{"compound": "VHf5C6", "space_group": "C2/m", "method": "DFT-PBEsol", "mean atomic volume [Å^3/atom]": 12}
{"compound": "WMo2S2Te4", "space_group": "P3m1", "method": "rev-vdW-DF2", "mean atomic volume [Å^3/atom]": 23}
{"compound": "HfAgScSe4", "space_group": "Imma", "method": "MACE-MPA-0+D3(BJ) (machine-learned potential)", "mean atomic volume [Å^3/atom]": 25}
{"compound": "CuCo", "space_group": "P-3m1", "system": "at 15 gigapascals", "method": "DFT (LDA)", "mean atomic volume [Å^3/atom]": 10}
{"compound": "AlSb", "space_group": "R-3m", "observed": "AlSb (F-43m): volume = 28.86 Å³/atom (diffraction)", "method": "TPSS", "mean atomic volume [Å^3/atom]": 23}
{"compound": "Hf2NbCr3N6", "space_group": "P3m1", "system": "at 2.5 gigapascals", "method": "DFT-PBEsol", "mean atomic volume [Å^3/atom]": 10}
{"compound": "1T-VTe2", "space_group": "P-3m1", "system": "+3% biaxial strain in the (0001) plane", "observed": "unstrained VTe2 (C2/m): volume = 24.47 Å³/atom (diffraction)", "method": "rev-vdW-DF2", "mean atomic volume [Å^3/atom]": 25}
{"compound": "ScW5", "space_group": "C2/m", "method": "DFT-r2SCAN", "mean atomic volume [Å^3/atom]": 16}
{"compound": "GeSi5", "space_group": "P3m1", "system": "ε_[11-20] = -2.4%, uniaxial", "method": "Tersoff (force field)", "mean atomic volume [Å^3/atom]": 20}
{"compound": "Pd7Mo", "space_group": "I4/mmm", "system": "-2.25% (100) biaxial strain", "method": "DFT-PBEsol", "mean atomic volume [Å^3/atom]": 14}
{"compound": "Sc3InAlN5", "space_group": "R3m", "system": "at 2 GPa", "method": "DFT-r2SCAN", "mean atomic volume [Å^3/atom]": 11}
{"compound": "Mo5CrTa6", "space_group": "Immm", "system": "+3% (010) biaxial strain", "method": "DFT-PBEsol", "mean atomic volume [Å^3/atom]": 17}
{"compound": "L21 Co2CrGe", "system": "-3% (110) biaxial strain", "method": "MS2", "mean atomic volume [Å^3/atom]": 11}
{"compound": "Zn2CuCaSe4", "space_group": "I-42m", "system": "ε_[110] = -1.2%, uniaxial", "method": "PET-MAD-S 1.6 (machine-learned potential)", "mean atomic volume [Å^3/atom]": 25}
{"compound": "ZnV4C2As", "space_group": "P-6m2", "system": "ε_[11-20] = -0.75%, uniaxial", "method": "DFT-PBEsol", "mean atomic volume [Å^3/atom]": 12}
{"compound": "NbVO4", "space_group": "I-4m2", "method": "DFT-r2SCAN", "mean atomic volume [Å^3/atom]": 12}
{"compound": "Sc2Si4O11", "space_group": "P-1", "method": "r2SCAN+D3(BJ)", "mean atomic volume [Å^3/atom]": 14}
{"compound": "Mg3Pt2", "space_group": "P-3m1", "method": "AM05", "mean atomic volume [Å^3/atom]": 18}
{"compound": "In4NAs3", "space_group": "P3m1", "system": "+1% uniaxial strain along [0001]", "method": "GFN1-xTB (tight binding)", "mean atomic volume [Å^3/atom]": 25}
{"compound": "NiZn2Ag3Na3O6", "space_group": "P31m", "method": "PET-OMat-S (machine-learned potential)", "mean atomic volume [Å^3/atom]": 14}
{"compound": "C26H10N4", "space_group": "P-1", "system": "at 8 gigapascals", "observed": "C26H10N4 (P-1) at ambient pressure: volume = 12.45 Å³/atom (100 K, diffraction)", "method": "r2SCAN+D3(BJ)", "mean atomic volume [Å^3/atom]": 8}
{"compound": "NaLaTi2O6", "space_group": "P4/mmm", "method": "SevenNet-l3i5 (machine-learned potential)", "mean atomic volume [Å^3/atom]": 12}
{"compound": "AgBaCl6", "space_group": "R-3m", "method": "SevenNet-0 (machine-learned potential)", "mean atomic volume [Å^3/atom]": 28}
{"compound": "Nb3Sn2", "space_group": "P4/mbm", "method": "PET-OMat-S (machine-learned potential)", "mean atomic volume [Å^3/atom]": 20}